Experiment gives NiGe (Pnma) a volume of 13.40 Å³/atom (diffraction). We ran HSEsol on nickel germanide (P2₁3, cubic) and found that its volume is 12.3 Å³ per atom. We ran LDA on ClCsF (I4/mmm, tetragonal) and found that its volume is 26.0 Å³ per atom. We ran PET-OMAD-S (machine-learned potential) on AlAuS₂ (R-3m, rhombohedral) and found that its volume is 19.0 Å³ per atom. When AlAsGa₂N₂ (P3m1, trigonal) (P = 6 GPa) is calculated with HSE06, the volume is 13.7 Å³ per atom. We ran MACE-MPA-0 (machine-learned potential) on Zr2Hf2CoIrSi4 (C222) and found that its volume is 16.7 Å³ per atom. Experimentally, YAlO3 (P63/mmc) has a volume of 12.34 Å³/atom (diffraction). We ran HSE06 on orthorhombic yttrium orthoaluminate and found that its volume is 10.1 Å³ per atom. In the lab, unstrained LiTaO3 (R3c) shows a volume of 10.57 Å³/atom (293 K, diffraction). We ran PBEsol on LiNbO3-type lithium tantalate (uniaxial strain ε = -1.5% along [0001]) and found that its volume is 10.4 Å³ per atom. When CdSe (P63mc) is measured, the volume is 28.05 Å³/atom (diffraction). We ran r2SCAN on cadmium selenide (P3₁21, trigonal) and found that its volume is 25.6 Å³ per atom. When Sc2InY2N5 (C2/m) is calculated with HISS, the volume is 12.8 Å³ per atom. When AuO₃V (R-3, rhombohedral) is calculated with r2SCAN, the volume is 12.1 Å³ per atom. When CdHgSe₃TeZn₂ (Cm, monoclinic) is calculated with r2SCAN, the volume is 27.3 Å³ per atom. We ran PBEsol on Ag5Cu (Pmmm) and found that its volume is 15.8 Å³ per atom. When Br₅ClPtTl₂ (I4mm, tetragonal) is calculated with SCAN+rVV10, the volume is 28.6 Å³ per atom. When Cs₅K₃S₂Se₂ (Cm, monoclinic) is calculated with r2SCAN, the volume is 43.6 Å³ per atom. We ran HSE06 on Zr3ON (R-3) and found that its volume is 14.2 Å³ per atom. We ran rSCAN on LaPdSb (F-43m, cubic) and found that its volume is 26.6 Å³ per atom. When As₆GeHf₄Pb (I-42m, tetragonal) is calculated with HISS, the volume is 19.5 Å³ per atom. When C₃Mo₂Si₃W₄ (P3m1, trigonal) is calculated with HSE06, the volume is 12.3 Å³ per atom. In experiments on SiO2 (P41212), the volume is 14.27 Å³/atom (296 K, diffraction). When alpha-cristobalite silica (P4₁2₁2, tetragonal) is calculated with BKS (force field), the volume is 13.2 Å³ per atom. When Rh₃Zn (Pm-3m, cubic) is calculated with MS0, the volume is 13.5 Å³ per atom. Measurements on NbPtSi (Pnma) find a volume of 15.00 Å³/atom (diffraction). When NbPtSi (P6₃mc, hexagonal) is calculated with SCAN+rVV10, the volume is 15.1 Å³ per atom. When Sr2ZrTiO6 (C2/m) is calculated with PBEsol, the volume is 12.8 Å³ per atom. We ran r2SCAN on Ti₂W (I4/mmm, tetragonal) (-1.5% (001) biaxial strain) and found that its volume is 16.4 Å³ per atom. As measured, ReSTe (F-43m) has a volume of 21.19 Å³/atom (diffraction). When ReSTe (F-43m, cubic) is calculated with PBEsol, the volume is 21.0 Å³ per atom. We ran r2SCAN on Mo₅Sc (C2/m, monoclinic) (P = 6 GPa) and found that its volume is 15.8 Å³ per atom. As measured, unstrained MnRh (Pm-3m) has a volume of 14.10 Å³/atom (diffraction). When B2 MnRh (+0.8% (110) biaxial strain) is calculated with SCAN+rVV10, the volume is 13.7 Å³ per atom. We ran HISS on CuGaNiRu (F-43m, cubic) and found that its volume is 12.2 Å³ per atom. We ran PET-OMat-S (machine-learned potential) on O₂SeSr₂TeZn₂ (P3m1, trigonal) and found that its volume is 22.7 Å³ per atom. We ran PET-MAD-S 1.6 (machine-learned potential) on Sc3Zn2Al (P-3m1) and found that its volume is 18.8 Å³ per atom. We ran PET-OMat-S (machine-learned potential) on Ta5Ru (C2/m) and found that its volume is 17.4 Å³ per atom. When TaW2CN2 (Cm) is calculated with HSE06, the volume is 10.3 Å³ per atom. When AgCa₂Zn (P4/mmm, tetragonal) is calculated with HSE06, the volume is 25.9 Å³ per atom.